According to DFT (PBE), La$_2$RuMnO$_6$ [Fm$\bar{3}$m, No. 225] has a net magnetic moment of 0.40 μB/atom.

According to DFT-LDA, Sn [P63/mmc] has a volume of 33.5 Å³/atom. Measurements on Sn (I41/amd) find a volume of 27.05 Å³/atom (diffraction).

At the DFT (PBE) level, InSbNi2O6 [R3] (remark: doubtful: it includes the strain energy of another functional's geometry) shows a formation energy of -1.16 eV/atom.

According to DFT (PBE), Ga2S3 [R-3] has a volume of 19.4 Å³/atom. In experiments on Ga2S3 (Cc), the volume is 21.34 Å³/atom (294 K, diffraction).

According to DFT (PBE), Na2ReSe4 [P-62m] has a density of 5.616 g/cm³, a mean distance to the nearest neighbour of 2.645 Å, a lattice constant a of 12.95 Å, a lattice constant c of 3.349 Å and a mean distance from the Re site to its 6 nearest neighbours of 2.508 Å.

According to DFT (PBEsol), HfZrO4 [P-4m2] (on the lattice of HfTiO4) has a computed smallest direct gap of 4.442 eV.

At the PBE+D3(BJ) level, WNb$_3$Se$_7$Te [P3m1, No. 156] (+0.75% isotropic strain within the (0001) plane) shows an energy relative to the unstrained cell of 1.162 meV/atom and a mean in-plane stress, positive in tension of 1.324 GPa.

According to DFT (PBEsol), Bi2CoAlO6 [R3] has a hole mass (harmonic mean over directions) of 1.858 m_e.

According to DFT (PBEsol), TaMo$_4$CN$_4$ [P$\bar{6}$m2, No. 187] (cell parameters taken from TaNb$_4$CN$_4$) has a density of states within about 0.2 eV of the Fermi level of 0.469 states/eV per atom.

At the DFT (PBEsol) level, indium gallium aluminum phosphide (InGaAl4P6) [C222, no. 21] (+1.5% uniaxial strain along [010], other dimensions held) shows a mean distance to the nearest neighbour of 2.391 Å, a shortest distance from In to its first shell of neighbours of 2.525 Å and a longest distance from In to its first shell of neighbours of 2.525 Å.

According to DFT (PBEsol), PbBi2RuO6 [Pmm2] has a volume of 16.2 Å³/atom.

According to LAK, Ge$_5$C [P$\bar{6}$2m, No. 189] (+2% isotropic strain within the (0001) plane) has a computed band gap of 0.00 eV.

According to DFT (PBE), an atomically thin sheet of anhydrous magnesium chloride has a lattice constant a of 3.664 Å, a mean distance to the nearest neighbour of 2.522 Å and a height between the outermost atoms of 2.748 Å.

According to DFT (PBEsol), Sb [Cmmm] has a volume of 28.8 Å³/atom. When Sb (R-3m) is measured, the volume is 30.14 Å³/atom (diffraction).

According to r2SCAN meta-GGA, CoPdGe$_2$ [P2$_1$, No. 4] (cell parameters taken from RuPdGe$_2$) has a density of states within about 0.2 eV of the Fermi level of 0.477 states/eV per atom.

According to DFT (PBE), FeB-type titanium monosilicide has a lattice constant a of 6.532 Å, a lattice constant b of 3.647 Å, a lattice constant c of 5.006 Å, a density of 4.230 g/cm³ and a mean distance to the nearest neighbour of 2.487 Å. In the lab, it shows a = 6.55, b = 3.64, c = 4.99 Å (published cell of synthetic TiSi, on the paper's own axes) and a density of 4.34 g/cm³ (FeB type).

At the PET-OMAD-S (machine-learned potential) level, GeSi$_5$ [Imm2, No. 44] shows a formation energy of 0.00 eV/atom.

At the r2SCAN meta-GGA level, Au$_3$Cu$_5$Sn$_8$ [Pm, No. 6] (uniaxial strain ε = +2% along [001]) shows a density of states within about 0.4 eV of the Fermi level of 0.309 states/eV per atom.

According to DFT-LDA, an atomically thin sheet of BiAsSeTe$_2$ (cell parameters taken from BiSbSeTe$_2$) has an ionization energy of 5.40 eV.

According to DFT (PBEsol), SnSi$_2$ [Cm, No. 8] has a volume of 24.3 Å³/atom.

According to r2SCAN+rVV10, Zr2TiMoTe8 [P2/m] has a density of states within about 0.4 eV of the Fermi level of 0.513 states/eV per atom.

According to optB88-vdW, Ga$_2$BiCl [P$\bar{6}$m2, No. 187] has a formation energy of -0.41 eV/atom.

At the PET-MAD-S 1.6 (machine-learned potential) level, CsO [Immm] (at 4 GPa) shows a volume of 23.4 Å³/atom. When CsO (Immm) at ambient pressure is measured, the volume is 26.11 Å³/atom (diffraction).

At the DFT (PBE) level, rubidium copper trifluoride [Pm$\bar{3}$m, No. 221] shows a density of states within about 0.4 eV of the Fermi level of 0.332 states/eV per atom.